{"compound": "rhombohedral Ge₂SiC", "space_group": "No. 166", "method": "rev-vdW-DF2", "volume [Å³ per atom]": 18}
{"compound": "rhombohedral CsTmO₂", "space_group": "No. 166", "method": "OFR2", "volume [Å³ per atom]": 18}
{"compound": "orthorhombic La₄NiO₈", "space_group": "No. 65", "system": "uniaxially strained by -0.5% along [001]", "method": "PBEsol", "volume [Å³ per atom]": 13}
{"compound": "triclinic C₂H₇N₃Se₂", "space_group": "No. 2", "method": "rVV10", "volume [Å³ per atom]": 11}
{"compound": "rhombohedral PbHg₂ZnTe₄", "space_group": "No. 160", "method": "WC", "volume [Å³ per atom]": 35}
{"compound": "HfCo2Al5", "space_group": "I4/mmm", "method": "N12", "volume [Å³ per atom]": 14}
{"compound": "monoclinic TaCuTe₂", "space_group": "No. 11", "method": "PBEsol", "volume [Å³ per atom]": 22}
{"compound": "B6PBi3Sb2", "space_group": "P3m1", "method": "r²SCAN", "volume [Å³ per atom]": 18}
{"compound": "rhombohedral Nb₂V₃Mo", "space_group": "No. 166", "method": "mBEEF", "volume [Å³ per atom]": 15}
{"compound": "orthorhombic Ta₃O₈", "space_group": "No. 51", "system": "uniaxially strained by -0.75% along [010]", "method": "HSEsol", "volume [Å³ per atom]": 13, "measured": "unstrained Ta3O8 (Pmma): volume = 13.02 Å³/atom (diffraction)"}
{"compound": "hexagonal W₃VSe₈", "space_group": "No. 187", "method": "rev-vdW-DF2", "volume [Å³ per atom]": 21}
{"compound": "Sr₄Al₆O₁₂Te sodalite", "method": "r²SCAN", "volume [Å³ per atom]": 18}
{"compound": "monoclinic Pd₆Cu", "space_group": "No. 12", "method": "PBEsol", "volume [Å³ per atom]": 14}
{"compound": "monoclinic GeSi₁₃", "space_group": "No. 8", "system": "uniaxially strained by -1.6% along [010]", "method": "PBEsol", "volume [Å³ per atom]": 20}
{"compound": "tetragonal Sr₃Pb₂O₇", "space_group": "No. 139", "method": "PBEsol", "volume [Å³ per atom]": 16}
{"compound": "CoPd2PtTe6", "space_group": "R-3", "method": "HSE12s", "volume [Å³ per atom]": 23}
{"compound": "RbSrCl3", "space_group": "P4/mbm", "method": "PET-OMAD-S (machine-learned potential)", "volume [Å³ per atom]": 33}
{"compound": "hexagonal ordered Si₀.₅Sn₀.₅", "space_group": "No. 186", "method": "HSE06", "volume [Å³ per atom]": 27}
{"compound": "tetragonal EuCo₄P₃", "space_group": "No. 123", "system": "(001) in-plane biaxial strain of -1%", "method": "PBEsol", "volume [Å³ per atom]": 13}
{"compound": "NiCoSe3", "space_group": "Cmc21", "method": "PBEsol", "volume [Å³ per atom]": 16}
{"compound": "tetragonal Tl₂MnSnTe₄", "space_group": "No. 121", "system": "(001) in-plane biaxial strain of -2%", "method": "MACE-MPA-0 (machine-learned potential)", "volume [Å³ per atom]": 33, "measured": "unstrained Tl2MnSnTe4 (I-42m): volume = 31.72 Å³/atom (175 K, diffraction)"}
{"compound": "rhombohedral PtAg₆", "space_group": "No. 166", "system": "external pressure of 10 GPa", "method": "r²SCAN", "volume [Å³ per atom]": 16}
{"compound": "cubic CaO", "space_group": "No. 221", "system": "external pressure of 2 GPa", "method": "MACE-MPA-0 (machine-learned potential)", "volume [Å³ per atom]": 12, "measured": "CaO (Fm-3m) at ambient pressure: volume = 13.94 Å³/atom (298 K, diffraction)"}
{"compound": "orthorhombic FeMnNi₃", "space_group": "No. 63", "method": "MEAM (force field)", "remark": "doubtful: it relaxed to a cell whose proportions differ from the given one's by over 8%", "volume [Å³ per atom]": 11}
{"compound": "hexagonal CuZnAs", "space_group": "No. 186", "system": "(112̄0) in-plane biaxial strain of -1.5%", "method": "SevenNet-0 (machine-learned potential)", "volume [Å³ per atom]": 18}
{"compound": "tetragonal ordered Hf₀.₅Zr₀.₅TiVRu", "space_group": "No. 115", "method": "PET-OMat-S (machine-learned potential)", "volume [Å³ per atom]": 17}
{"compound": "orthorhombic ordered Zn₀.₅Cd₀.₅S₀.₂₅Se₀.₂₅Te₀.₅", "space_group": "No. 38", "system": "(001) in-plane biaxial strain of -0.8%", "method": "PBEsol", "volume [Å³ per atom]": 27}
{"compound": "MgGeZnSe3", "space_group": "P3m1", "system": "at 1.5 GPa", "method": "SCAN+rVV10", "volume [Å³ per atom]": 20}
{"compound": "tetragonal Cr₅Ir", "space_group": "No. 123", "system": "external pressure of 8 GPa", "method": "PBEsol", "volume [Å³ per atom]": 11}
{"compound": "monoclinic Rb₂TeBr₂Cl₂I₂", "space_group": "No. 12", "system": "uniaxially strained by -1.5% along [010]", "method": "r²SCAN", "volume [Å³ per atom]": 37}
{"compound": "orthorhombic Co₃Ni", "space_group": "No. 59", "method": "EAM (force field)", "volume [Å³ per atom]": 11}
{"compound": "hexagonal HfZr₅O₆", "space_group": "No. 189", "method": "SevenNet-0 (machine-learned potential)", "volume [Å³ per atom]": 13}